{"compound": "Ca4LaB3O10", "space_group": "No. 8", "system": "at a pressure of 10 GPa", "method": "PBEsol", "volume [Å³/atom]": 11.7, "experiment": "Ca4LaB3O10 (Cm) at ambient pressure: volume 13.01 Å³/atom (diffraction)"}
{"compound": "Ca3InO", "space_group": "No. 221", "system": "at a pressure of 2 GPa", "method": "rMS-RPBEl", "volume [Å³/atom]": 23.3}
{"compound": "Ni3Al2Si", "space_group": "No. 123", "method": "PBEsol", "volume [Å³/atom]": 11.4}
{"compound": "antiperovskite Ca3SnO", "space_group": "Pm-3m", "method": "rMS-RPBEl", "volume [Å³/atom]": 23.5, "experiment": "volume 22.59 Å³/atom (diffraction)"}
{"compound": "MgCdSi2P4", "space_group": "No. 82", "system": "ε_biax = +2.4% in the (001) plane", "method": "LDA", "volume [Å³/atom]": 20.9}
{"compound": "TiNbRu3Ag", "space_group": "Amm2", "method": "HISS", "volume [Å³/atom]": 14.8}
{"compound": "silver(III) oxide", "space_group": "No. 43", "system": "-1.5% axial strain in the [001] direction", "method": "AM05", "volume [Å³/atom]": 12.5, "experiment": "unstrained Ag2O3 (Fdd2): volume 12.36 Å³/atom (diffraction)"}
{"compound": "PbCd4S3Se2", "space_group": "No. 12", "method": "PET-OMat-S (machine-learned potential)", "volume [Å³/atom]": 23.2}
{"compound": "Lu2BiTe", "space_group": "No. 12", "method": "r²SCAN+D3(BJ)-ATM", "volume [Å³/atom]": 28.2}
{"compound": "NaIrTe2", "space_group": "No. 194", "method": "MS1", "volume [Å³/atom]": 25.8}
{"compound": "iron chromium sulfide", "space_group": "No. 12", "system": "ε_biax = -1.6% in the (001) plane", "method": "SevenNet-0 (machine-learned potential)", "volume [Å³/atom]": 13.5, "experiment": "unstrained FeCr2S4 (Fd-3m): volume 17.83 Å³/atom (diffraction)"}
{"compound": "MgHf2C", "space_group": "No. 160", "method": "PBEsol", "volume [Å³/atom]": 17.9}
{"compound": "BaSrO4", "space_group": "Amm2", "method": "PBEsol", "volume [Å³/atom]": 18.8}
{"compound": "MgTi2CSn", "space_group": "No. 123", "method": "HSE06", "volume [Å³/atom]": 15.4}
{"compound": "MgHg5Se4Te2", "space_group": "No. 156", "system": "ε_biax = -2% in the (0001) plane", "method": "PBEsol", "volume [Å³/atom]": 29.6}
{"compound": "RbMgScCl6", "space_group": "No. 149", "method": "PET-OMAD-S (machine-learned potential)", "volume [Å³/atom]": 29.2}